First-principles data

WC predicts that PtNi3Ge4 (Pmc21) (+1.5% uniaxial strain along [100]) has an atomic volume of 14.1 Å³ per atom. GGA-PBEsol gives As1 Co2 K1 Sb1 (No. 107) (under uniaxial strain of -0.75% in the [001] direction) an atomic volume of 20.4 Å³ per atom. r²SCAN predicts that Br3 La2 N1 (No. 72) (at a pressure of 3 GPa) has an atomic volume of 26.0 Å³ per atom. PET-OMat-S (machine-learned potential) predicts that Ge1 Ir3 Nb3 Si2 Sn1 (No. 6) has an atomic volume of 17.6 Å³ per atom. GFN1-xTB (tight binding) gives CoNi2Si6 (P-3m1) (-2.4% uniaxial strain along [0001]) an atomic volume of 14.3 Å³ per atom. GGA-PBE predicts that Co3 P1 Sc9 W1 (No. 194) has an atomic volume of 18.6 Å³ per atom. r²SCAN predicts that Al3 As2 In1 P2 (No. 25) (under uniaxial strain of -1.6% in the [100] direction) has an atomic volume of 22.7 Å³ per atom. GGA-PBEsol predicts that P1 Ru1 Ti1 (No. 189) has an atomic volume of 13.4 Å³ per atom. GGA-PBE predicts that Cu2Te (I41/amd) has an atomic volume of 20.9 Å³ per atom. rigid-ion Morse (force field) predicts that Mg4 O8 Si1 Sn1 (No. 216) (ε_biax = -2.4% in the (001) plane) has an atomic volume of 10.6 Å³ per atom. r²SCAN predicts that zinc-blende tin(II) telluride has an atomic volume of 46.1 Å³ per atom. As measured, SnTe (Fm-3m) has a volume of 31.11 Å³/atom (diffraction). MS2 gives Ga1 Li2 Pd1 (No. 216) an atomic volume of 13.7 Å³ per atom. PET-OMAD-S (machine-learned potential) gives Au1 Sb1 Sn8 (No. 21) (ε_biax = +1.5% in the (100) plane) an atomic volume of 26.9 Å³ per atom. GGA-PBEsol gives cubic BTO (No. 221) an atomic volume of 12.6 Å³ per atom. In the lab, it shows a volume of 12.86 Å³/atom (diffraction). PET-MAD-S 1.6 (machine-learned potential) gives zirconium orthosilicate (No. 65) an atomic volume of 10.3 Å³ per atom. In experiments on ZrSiO4 (I41/amd), the volume is 10.88 Å³/atom (diffraction). PBE+D3(BJ) predicts that WS2 (P63/mmc) (-1.2% biaxial strain in the (0001) plane) has an atomic volume of 17.1 Å³ per atom. In the lab, unstrained WS2 (P63/mmc) shows a volume of 17.68 Å³/atom (diffraction). PET-OMat-S+D3(BJ) (machine-learned potential) predicts that vanadium dichloride (No. 12) (ε_biax = -3% in the (001) plane) (remark: doubtful: it relaxed to a cell whose proportions differ from the given one's by over 8%) has an atomic volume of 20.1 Å³ per atom. MACE-MPA-0 (machine-learned potential) predicts that Mg1 Mn1 O2 (No. 166) (remark: not the ground state) has an atomic volume of 10.8 Å³ per atom. GGA-PBE predicts that BaSrZr2O6 (P4/mmm) has an atomic volume of 15.0 Å³ per atom. SevenNet-0 (machine-learned potential) predicts that Mo1 Nb2 V2 W1 (No. 12) has an atomic volume of 16.3 Å³ per atom. GGA-PBE gives KScAlTaO6 (P4mm) an atomic volume of 11.8 Å³ per atom. GGA-PBEsol predicts that HfTa (C2/m) has an atomic volume of 19.4 Å³ per atom. MACE-MPA-0+D3(BJ) (machine-learned potential) predicts that zirconium(IV) chloride (No. 13) (at a pressure of 3 GPa) has an atomic volume of 24.8 Å³ per atom. In the lab, ZrCl4 (P2/c) at ambient pressure shows a volume of 27.82 Å³/atom (diffraction). GGA-PBEsol gives O5 Y2 Zr1 (No. 62) an atomic volume of 14.0 Å³ per atom.